| compound | space group | case | functional | remark | formation energy [eV per atom] | experimental value |
|---|---|---|---|---|---|---|
| GaIn3Se4 | Cmmm, no. 65 | - | DFT-PBE | doubtful: it includes the strain energy of another functional's geometry | -0.4 | - |
| Ga2PtLi | Fm-3m, no. 225 | - | DFT-PBEsol | - | -0.6 | - |
| tantalum arsenide | Fm-3m, no. 225 | - | DFT-PBE | - | 0.0 | - |
| BiZnCu6 | Pmm2, no. 25 | - | DFT-PBE | - | 0.1 | - |
| PbZnLu6C2 | P4/mmm, no. 123 | - | revPBE | doubtful: it includes the strain energy of another functional's geometry | -0.5 | - |
| Ni3SmSi2 | P6/mmm, no. 191 | - | DFT-PBE | - | -0.7 | - |
| Au5K | P6/mmm, no. 191 | - | PET-OMat-S (machine-learned potential) | - | -0.2 | - |
| NbScCa2O6 | Pmm2, no. 25 | - | rSCAN | - | -3.3 | - |
| In4PAs3 | Amm2 | - | DFT-PBEsol | - | -0.2 | - |
| AlBiLa2O6 | Fm-3m, no. 225 | - | DFT-r2SCAN | - | -2.7 | - |
| Pb2RuTaO6 | Pmm2 | - | rev-vdW-DF2 | - | -1.8 | - |
| cubic perovskite strontium ferrate(IV) | Pm-3m, no. 221 | ferromagnetic | revTPSS | doubtful: it includes the strain energy of another functional's geometry | -2.0 | - |
| 1T-platinum ditelluride | - | - | vdW-DF-cx | doubtful: it includes the strain energy of another functional's geometry | -0.3 | formation enthalpy = -81 kJ/mol (powder, 298.15 K, calorimetry) |
| SnGe3Se2Te2 | C2/m, no. 12 | - | LAK | doubtful: it includes the strain energy of another functional's geometry | 0.1 | - |
| HgSnGeO | R3m | - | SevenNet-l3i5 (machine-learned potential) | - | -0.2 | - |
| CoPtSi | F-43m, no. 216 | - | DFT-PBE | - | -0.5 | - |